First-principles data

periclase (MgO), under an applied pressure of 10 GPa
functional: DFT (PBE)
remark: without LO-TO splitting
top zone-centre optical mode: 428 cm-1
experiment: MgO (rocksalt, Fm-3m) at ambient pressure: highest zone-centre phonon = 396 cm⁻¹ (single crystal, 300 K, infrared spectroscopic ellipsometry)

HfW5CN5 in P3m1
functional: MACE-MPA-0 (machine-learned potential)
remark: without LO-TO splitting
top zone-centre optical mode: 565 cm-1

beta-GaS in P6₃/mmc, P63/mmc starting geometry
functional: DFT-LDA
volume per atom: 20.9 Å3/atom
experiment: volume = 21.57 Å³/atom (diffraction)

ilmenite-type LiNbO3 in R-3
functional: vdW-DF-cx
computed band gap Eg: 3.90 eV
experiment: LiNbO3 (R3c): optical gap = 3.8 eV (single crystal, approximate, absorption edge at 330 nm)

21R-SiC, under uniaxial strain of -0.75% in the [0001] direction
functional: DFT (PBEsol)
hole effective mass (harmonic mean over directions): 0.629 m₀
E(ε) − E(0): 0.997 meV/atom
axial stress under uniaxial loading (tensile positive): -4.065 GPa
experiment: unstrained SiC (phase not stated): hole mass = 1 m_e

Lu₂ScAlO₆ in P4/mmm
functional: DFT (PBE)
electron effective mass: 0.48 m₀

FeB in Pnma, (001)-plane biaxial strain: -0.5%
functional: DFT (PBEsol)
first-shell B bond distance (max.): 1.789 Å
relative change in the (001) interplanar spacing: 0.414 %

GaB₃Sb₄ in Amm2
functional: rev-vdW-DF2
volume per atom: 21.4 Å3/atom

ScNbSi2 in Pmc21, -1.5% biaxial strain in the (001) plane
functional: PET-OMat-S (machine-learned potential)
E(ε) − E(0): 6.374 meV/atom
average in-plane stress (tensile positive): -4.177 GPa

ordered Sc₀.₅Al₀.₅N in R3̄m
functional: DFT (PBEsol)
remark: without LO-TO splitting
top zone-centre optical mode: 681 cm-1

CdMnSSe in R3m
functional: MACE-MPA-0 (machine-learned potential)
remark: not the ground state
c44: 24.57 GPa

ordered Hf₀.₅Zr₀.₅MoN₂ in P6̄m2
functional: DFT (PBEsol)
density of states within about 0.4 eV of the Fermi energy: 0.289 states/eV per atom

Ga₅InP₄As₂ in Cm
functional: HSE06@PBE
computed band gap Eg: 1.59 eV

MnFeNi in P3m1
functional: MEAM (force field)
volume per atom: 11.7 Å3/atom

ordered Mg₀.₅Cd₀.₅CoO₂ in Pm
functional: PET-OMat-S (machine-learned potential)
remark: not the ground state
minimum optical phonon frequency ω_min at the Γ point (imaginary modes negative): 62.53 cm-1

KYCdN₂ in Pmm2, fixed RbYCdN₂ cell
functional: DFT-LDA
remark: doubtful: the gap is so narrow that the bands may be crossed or inverted
computed direct gap Eg,dir: 1.162 eV

AlMo in Cmmm
functional: DFT (PBE)
density of states within about 0.2 eV of the Fermi energy: 0.451 states/eV per atom

rhombohedral WS₂
functional: PBE0@PBE
computed direct gap Eg,dir: 3.038 eV
experiment: smallest direct gap = 2.06 eV (3R, 77 K, A exciton transition energy, exciton binding not added)

InGa₃Al₂N₆ in Cm, (001)-plane biaxial strain: -1%
functional: DFT (PBEsol)
electron effective mass: 0.20 m₀

ScInGa₂Se₆ in R3
functional: DFT (PBE)
remark: doubtful: it includes the strain energy of another functional's geometry
formation energy: -0.69 eV per atom

Hf₂Zr₄CO₅ in P3m1
functional: DFT (PBEsol)
density: 9.552 g/cc
average distance from each atom to its closest neighbor: 2.246 Å
unit-cell edge length a: 3.227 Å
c-axis length: 15.69 Å
average nearest-neighbor distance at the 6-coordinate O site: 2.284 Å

cubic perovskite PbSnO₃ in Pm3̄m, under an applied pressure of 5 GPa
functional: MS2
volume per atom: 13.0 Å3/atom
experiment: PbSnO3 (Fd-3m) at ambient pressure: volume = 15.39 Å³/atom (diffraction)

SrGe₂ in P3̄m1
functional: PBE+D3(BJ)
volume per atom: 25.1 Å3/atom
experiment: volume = 25.11 Å³/atom (diffraction)

CdBiSbTe4, sheet, on the lattice of MnBiSbTe4
functional: HSE06 hybrid DFT
computed direct gap Eg,dir: 1.284 eV